Calculated properties

With r2SCAN, we obtain for 6H-Ba3InO9Ru2 a largest spin moment within a sphere of 1.37 μB and a best other order less best altermagnet of -135 meV per magnetic atom.
Calculations on CuOPU [P4/nmm, No. 129] with r2SCAN yield a largest spin moment within a sphere of 1.77 μB. Experimentally, CuOPU (P4/nmm) has an ordered moment of 2.42 μB (for U, 2 K, neutron powder diffraction).
With r2SCAN, we obtain for Ag2CrO5 [C2/c] a largest spin moment within a sphere of 0.34 μB, a mean spin splitting in the top 1 eV of filled states of 0.049 eV, a mean spin splitting in the bottom 1 eV of empty states of 0.041 eV and a best other order less best altermagnet of 6.6 meV per magnetic atom.
Calculations on NiVSe3 [Ama2] with r2SCAN+rVV10 yield a largest spin moment within a sphere of 0.88 μB, a mean spin splitting in the top 1 eV of filled states of 0.024 eV, a mean spin splitting in the bottom 1 eV of empty states of 0.027 eV, a largest spin polarisation of a current of 10 % and a best other order less best altermagnet of 0.5 meV per magnetic atom.
With r2SCAN+U, we obtain for CoO6TiW [P-31c, No. 163] a largest spin moment within a sphere of 2.65 μB, a mean spin splitting in the top 1 eV of filled states of 0.009 eV, a mean spin splitting in the bottom 1 eV of empty states of 0.011 eV and a best other order less best altermagnet of 1.1 meV per magnetic atom.
With r2SCAN+U+rVV10, we obtain for Br9CaMn2Rb3 [P-3m1, No. 164] a largest spin moment within a sphere of 4.52 μB.
With r2SCAN+U, we obtain for Bi2HfNiO6 [P21/c, No. 14] a largest spin moment within a sphere of 1.72 μB and a best other order less best altermagnet of -2.6 meV per magnetic atom.
Calculations on Bi2FeGaO6 [P1, No. 1] with r2SCAN+U yield a largest spin moment within a sphere of 3.77 μB.
Calculations on AgBa2S5U [Cmc21, No. 36] with r2SCAN+rVV10 yield a largest spin moment within a sphere of 1.21 μB.
Calculations on IrO6W [P21/c, No. 14] with r2SCAN yield a largest spin moment within a sphere of 0.62 μB, a mean spin splitting in the top 1 eV of filled states of 0.014 eV and a mean spin splitting in the bottom 1 eV of empty states of 0.011 eV.
With r2SCAN, we obtain for Sr4CaFe2O6S2 [P-4m2] a largest spin moment within a sphere of 3.62 μB and a best other order less best altermagnet of -245 meV per magnetic atom.
With r2SCAN, we obtain for O3RbTc [P-1, No. 2] a largest spin moment within a sphere of 0.35 μB.
Calculations on Co3InSn2 [P6/mmm, No. 191] with r2SCAN yield a largest spin moment within a sphere of 1.21 μB.
Calculations on C12H8MnN6O5 [P-1] with r2SCAN+rVV10 yield a largest spin moment within a sphere of 4.15 μB.
With r2SCAN, we obtain for CaFeOSe [Cmc21, No. 36] a largest spin moment within a sphere of 3.03 μB, a mean spin splitting in the top 1 eV of filled states of 0.008 eV, a mean spin splitting in the bottom 1 eV of empty states of 0.020 eV and a best other order less best altermagnet of 1.4 meV per magnetic atom. In the lab, CaFeOSe (Cmc21) shows an ordered moment of 3.52 μB (for Fe, 5 K, powder neutron diffraction).
With r2SCAN+U+rVV10, we obtain for FrFeCl3 [C2/c] a largest spin moment within a sphere of 3.60 μB and a best other order less best altermagnet of -1.1 meV per magnetic atom.
Calculations on MnSc3Si3 [C2/m, No. 12] with r2SCAN yield a largest spin moment within a sphere of 3.01 μB.
Calculations on Cl6HIrRb [Pm, No. 6] with r2SCAN+rVV10 yield a largest spin moment within a sphere of 0.49 μB.
Calculations on Fe2GaZn [P4/mmm, No. 123] with r2SCAN yield a largest spin moment within a sphere of 2.77 μB and a best other order less best altermagnet of -327 meV per magnetic atom.
Calculations on F6LiMgMo [P-31c, No. 163] with r2SCAN+U yield a largest spin moment within a sphere of 1.76 μB.
With r2SCAN, we obtain for AlLi4O6Ru [C2, No. 5] a largest spin moment within a sphere of 1.59 μB.
With r2SCAN+U, we obtain for O8P2SbV [P21/m, No. 11] a largest spin moment within a sphere of 1.55 μB.
Calculations on dioptase (CuSiO3·H2O) with r2SCAN+U yield a largest spin moment within a sphere of 0.74 μB.
With r2SCAN, we obtain for PtU [Cmcm, No. 63] a largest spin moment within a sphere of 2.29 μB.
Calculations on Fe4Li8O11 [P1, No. 1] with r2SCAN+U yield a largest spin moment within a sphere of 3.93 μB.
Calculations on I8K3MnNa3 [R-3m, No. 166] with r2SCAN+U+rVV10 yield a largest spin moment within a sphere of 4.68 μB.
With r2SCAN, we obtain for Hf2MnPt9 [P4/mmm, No. 123] a largest spin moment within a sphere of 4.22 μB.
With r2SCAN, we obtain for CoGe2MnY [I-4m2, No. 119] a largest spin moment within a sphere of 3.34 μB.
Calculations on CeCoH5 [Cmcm, No. 63] with r2SCAN yield a largest spin moment within a sphere of 0.90 μB and a best other order less best altermagnet of -3.5 meV per magnetic atom.
With r2SCAN+U, we obtain for MnO6TeTi [P-31c, No. 163] a largest spin moment within a sphere of 4.35 μB, a mean spin splitting in the top 1 eV of filled states of 0.011 eV, a mean spin splitting in the bottom 1 eV of empty states of 0.006 eV and a best other order less best altermagnet of 0.0 meV per magnetic atom.
With r2SCAN, we obtain for FeMnTi6 [I4/mmm, No. 139] a largest spin moment within a sphere of 0.75 μB.
With r2SCAN+U, we obtain for Mn2NiO12P3 [C2, No. 5] a largest spin moment within a sphere of 3.27 μB, a mean spin splitting in the top 1 eV of filled states of 0.008 eV, a mean spin splitting in the bottom 1 eV of empty states of 0.020 eV and a best other order less best altermagnet of 1.3 meV per magnetic atom.